Computed values

According to revTPSS, Ag3Zn2F7 in I4/mmm has an electron band mass of 0.39 m0.
At the WC level, Be2Cd3Se5 in Imm2 shows an electron band mass of 0.13 m0.
At the revTPSS level, Ga2CuPS2 in I-4m2 (uniaxial [001] strain of +4.5%, laterally clamped) shows an electron band mass of 0.11 m0.
According to r2SCAN, Pb2Zn3Se5 in R3m (at 3 GPa) has an electron band mass of 0.72 m0.
At the TASK level, delafossite ScCuO2 in R-3m (+1.5% biaxial strain in the (11-20) plane) shows an electron band mass of 0.77 m0.
At the TASK level, CaSnI4 in C2/m shows an electron band mass of 0.50 m0.
According to PBEsol, Au2HgSiS3Se in Cm (remark: doubtful: the gap is so narrow that the bands may be inverted) has an electron band mass of 0.29 m0.
At the rev-vdW-DF2 level, C6H4ClNO in P2_1 (remark: doubtful) shows an electron band mass of 3.72 m0.
According to LDA, C5H10N10O2 in P-1 (external pressure of 2 GPa) has an electron band mass of 4.82 m0.
According to PBEsol, NaAs3O4I2 in Amm2 (external pressure of 2 GPa) has an electron band mass of 0.26 m0.
At the LDA level, wurtzite ZnTe in P63mc (-1.6% biaxial strain in the (10-10) plane) shows an electron band mass of 0.08 m0. In experiments on unstrained ZnTe (F-43m), the electron mass is 0.13 m_e.
According to HLE16, Al2Ga4SbPAs4 in Cm has an electron band mass of 0.08 m0.
According to WC, B-tantalum pentoxide has an electron band mass of 1.70 m0.
At the LDA level, RhLuLiSb in F-43m shows an electron band mass of 3.67 m0.
According to PBEsol, CdGeCl6 in R-3 (cell parameters taken from CdSnCl6) has an electron band mass of 0.49 m0.
At the GLLB-SC level, zinc blende beryllium selenide ((111) biaxial strain, ε = -1%) shows an electron band mass of 0.35 m0.
According to HISS+SOC, tin selenide (SnSe) in P2_1/m (uniaxial [100] strain of -3%, laterally clamped) has an electron band mass of 0.21 m0.
According to optB88-vdW, RbAuCl4 in P21/c (on the lattice of KAuCl4) has an electron band mass of 0.77 m0.
At the PBEsol level, Li6PO5I in F-43m shows an electron band mass of 0.51 m0.
According to LDA, an isolated sheet of Sn2SeTe (under an in-plane biaxial strain of +2%) has an electron band mass of 0.19 m0.
According to r2SCAN, RhSrNaF6 in P312 ((0001) biaxial strain, ε = +0.8%) (remark: doubtful) has an electron band mass of 4.86 m0.
At the r2SCAN+D3(BJ) level, Bi2Sc2Sb2Te9 in Cm (external pressure of 4 GPa) shows an electron band mass of 0.77 m0.
At the HSE06 level, Na3Sr3Sb2Bi in P-62m shows an electron band mass of 0.11 m0.
According to LAK, silver carbonate (Ag2CO3) in P2_1/m (-0.75% [100] uniaxial strain) has an electron band mass of 0.66 m0.